Calculated properties

Compound & Space group & Case & measured & Functional & Remark & Result \\
\hline
honeycomb sodium iridate & - & - & ordered moment = 0.22 μB (single crystal, for Ir, single-crystal neutron diffraction) & GGA-PBE & - & density of states within about 0.4 eV of the Fermi level 0.471 states/eV per atom; spin polarisation near the Fermi level -42.51 %; largest spin moment on one atom 0.608 μB \\
RuNiAl$_{2}$ & P4/mmm & iron substituting for nickel (FeNi), doped with 25% iron & - & LAK & - & density of states within about 0.4 eV of the Fermi level 0.388 states/eV per atom \\
ordered Hf$_{0.5}$Ti$_{0.5}$Si & R$\bar{3}$m & - & - & GGA-PBE & - & density of states within about 0.4 eV of the Fermi level 0.254 states/eV per atom \\
AgAu$_{7}$Zn$_{8}$ & Pm$\bar{3}$m & - & - & GGA-PBEsol & - & density of states within about 0.4 eV of the Fermi level 0.230 states/eV per atom \\
Al$_{2}$Rh & P4/mmm & neutral missing rhodium atom (VRh), supercell size: 24 atoms & - & GGA-PBE & - & density of states within about 0.4 eV of the Fermi level 0.403 states/eV per atom \\
hexagonal tungsten carbide & P$\bar{6}$m2 & molybdenum substituting for tungsten (MoW), doped with 5.56% molybdenum & - & AM05 & - & density of states within about 0.4 eV of the Fermi level 0.161 states/eV per atom \\
RuWO$_{5}$ & Amm2 & - & - & DFT-LDA & - & density of states within about 0.4 eV of the Fermi level 0.263 states/eV per atom \\
InC & Fm-3m & neutral B interstitial, 32-atom cell & - & rev-vdW-DF2 & - & density of states within about 0.4 eV of the Fermi level 0.489 states/eV per atom \\
ordered Ta$_{0.5}$Nb$_{0.5}$C & P4/mmm & - & - & GGA-PBE & - & density of states within about 0.4 eV of the Fermi level 0.345 states/eV per atom; energy of mixing from TaC and NbC in the Fm-3m structure -1.973 meV/atom \\
skutterudite iron triantimonide & - & - & - & r²SCAN & - & density of states within about 0.4 eV of the Fermi level 0.446 states/eV per atom; spin polarisation near the Fermi level -78.95 %; largest spin moment on one atom 1.278 μB \\
Ga$_{5}$AlN$_{4}$P$_{2}$ & P3m1 & neutral missing gallium atom (VGa) (site 1 of 5), supercell size: 36 atoms & - & PW91 & - & density of states within about 0.4 eV of the Fermi level 0.093 states/eV per atom \\
L12 NbZn$_{3}$ & - & - & - & GGA-PBEsol & - & density of states within about 0.4 eV of the Fermi level 0.352 states/eV per atom \\
ordered Hf$_{0.25}$Zr$_{0.75}$Al$_{3}$ & Amm2 & - & - & GGA-PBE & - & density of states within about 0.4 eV of the Fermi level 0.291 states/eV per atom; energy of mixing from ZrAl3 and HfAl3 in the Fmmm structure 0.005 meV/atom \\
Cu$_{4}$Zn & P$\bar{6}$m2 & - & - & rSCAN & doubtful & density of states within about 0.4 eV of the Fermi level 0.289 states/eV per atom \\
Ta$_{2}$NbC$_{3}$ & I4/mmm & nitrogen substituting for carbon (NC) (next to 4 Nb and 2 Ta), site fraction 1/15 & - & GGA-PBEsol & - & density of states within about 0.4 eV of the Fermi level 0.328 states/eV per atom \\
FeCo$_{6}$Pt & P4/mmm & neutral missing cobalt atom (VCo) (next to 8 Co and 4 Pt), supercell size: 32 atoms & - & GGA-PBEsol & - & density of states within about 0.4 eV of the Fermi level 1.211 states/eV per atom; spin polarisation near the Fermi level -51.11 %; net spin moment of the cell 49.5 μB; largest spin moment on one atom 2.507 μB \\
CuZnSe$_{2}$ & R3m & - & - & GGA-PBE & - & density of states within about 0.4 eV of the Fermi level 0.483 states/eV per atom \\
TiIr$_{3}$O$_{8}$ & P2/m & neutral missing iridium atom (VIr) (site 1 of 2), supercell size: 24 atoms & - & GGA-PBE & - & density of states within about 0.4 eV of the Fermi level 0.475 states/eV per atom \\
AgPdAl$_{2}$ & Fm$\bar{3}$m & silicon substituting for aluminum (SiAl), doped with 25% silicon & - & r²SCAN & - & density of states within about 0.4 eV of the Fermi level 0.219 states/eV per atom \\
Hf$_{2}$Zr$_{2}$TiN$_{5}$ & C2/m & neutral missing hafnium atom (VHf), supercell size: 30 atoms & - & r²SCAN & - & density of states within about 0.4 eV of the Fermi level 0.249 states/eV per atom \\
CuRh$_{2}$S$_{4}$ & I4$_{1}$/amd & antimony substituting for copper (SbCu), site fraction 1/4 & - & GGA-PBE & doubtful & density of states within about 0.4 eV of the Fermi level 0.321 states/eV per atom \\
CoNiSi$_{4}$ & R$\bar{3}$m & - & - & GGA-PBE & - & density of states within about 0.4 eV of the Fermi level 0.188 states/eV per atom \\
HfZrCN & P4/mmm & titanium substituting for hafnium (TiHf), site fraction 1/8 & - & GGA-PBE & - & density of states within about 0.4 eV of the Fermi level 0.243 states/eV per atom \\
3R-NbS2 & R3m & Sb substituting for Nb, 25% Sb & - & r²SCAN+D3(BJ) & - & density of states within about 0.4 eV of the Fermi level 0.392 states/eV per atom \\
Cu$_{2}$Al$_{3}$ & R$\bar{3}$m & gold substituting for copper (AuCu), doped with 25% gold & - & LAK & - & density of states within about 0.4 eV of the Fermi level 0.275 states/eV per atom \\
B2 ScCu & Pm-3m & W substituting for Sc, 1 in 16 & - & GGA-PBE & - & density of states within about 0.4 eV of the Fermi level 0.878 states/eV per atom \\
BaPd$_{2}$PAs & Cm & - & - & GGA-PBEsol & - & density of states within about 0.4 eV of the Fermi level 0.403 states/eV per atom \\
MoRu2IrO8 & Pm & - & - & DFT-LDA & - & density of states within about 0.4 eV of the Fermi level 0.630 states/eV per atom; spin polarisation near the Fermi level 3.64 %; largest spin moment on one atom 0.120 μB \\
Fe4MnCo2Pt & P4/mmm & - & - & r²SCAN & - & density of states within about 0.4 eV of the Fermi level 0.523 states/eV per atom; spin polarisation near the Fermi level -39.37 %; largest spin moment on one atom 3.100 μB \\
ZrNiAl & P$\bar{6}$2m & gallium substituting for aluminum (GaAl), doped with 11.1% gallium & - & GGA-PBE & - & density of states within about 0.4 eV of the Fermi level 0.583 states/eV per atom \\
C1b NiMnSb & - & germanium substituting for antimony (GeSb), doped with 25% germanium & - & DFT-LDA & - & density of states within about 0.4 eV of the Fermi level 0.314 states/eV per atom; spin polarisation near the Fermi level 68.35 %; net spin moment of the cell 15 μB; largest spin moment on one atom 3.853 μB \\
ordered WGe$_{0.5}$Si$_{1.5}$ & Fdd2 & tin substituting for silicon (SnSi) (next to 3 Ge, 2 Si and 5 W), site fraction 1/12 & - & revTPSS & - & density of states within about 0.4 eV of the Fermi level 0.167 states/eV per atom \\